Formula	Space group	System	Theory	Remark	Result	observed
TiIrAl2	No. 119	on the lattice of TiAgAl2	DFT-LDA	-	theoretical electronic band gap 0.00 eV	-
ZrNbC2	P4/mmm	-	DFT (PBEsol)	-	shear sound speed (polycrystalline) 5.171 km s⁻¹; Debye temperature derived from elastic moduli 747.7 K	-
NiAl	No. 166	on the lattice of AgAl	DFT (PBEsol)	doubtful	Fermi velocity averaged over the Fermi surface 3.419 10⁵ m/s	-
purple plague (AuAl2)	No. 225	+1% biaxial strain in the (001) plane	DFT-LDA	-	theoretical electronic band gap 0.00 eV	unstrained AuAl2 (Fm-3m): band gap 0 eV (a metal, no gap)
MgCNi3	Pm-3m	at 3 GPa	DFT-LDA	-	average volume per atom 10.3 A^3/atom	-
LuRu2Si2	No. 139	-	DFT (PBEsol)	-	average volume per atom 15.9 A^3/atom	volume 16.11 Å³/atom (diffraction)
LuAuGe	No. 186	+3% biaxial strain in the (0001) plane	DFT (PBEsol)	-	mean density of states in a window of roughly ±0.2 eV centred on E_F 0.172 states/eV per atom; free-carrier plasma energy averaged over all directions 1.910 eV; free-carrier plasma energy in the ab plane 2.121 eV; c-axis Drude plasma frequency 1.397 eV; bulk resistivity × MFP, directional mean 68.59 10⁻¹⁶ Ω m²; ρλ perpendicular to the c-axis 58.32 10⁻¹⁶ Ω m²	-
B2 ScRu	-	+1% biaxial strain in the (001) plane, other dimensions held	DFT (PBEsol)	-	mean density of states in a window of roughly ±0.2 eV centred on E_F 0.926 states/eV per atom; Fermi velocity averaged over the Fermi surface 5.193 10⁵ m/s; free-carrier plasma energy averaged over all directions 7.373 eV; free-carrier plasma energy in the ab plane 7.346 eV; c-axis Drude plasma frequency 7.427 eV; bulk resistivity × MFP, directional mean 6.409 10⁻¹⁶ Ω m²	-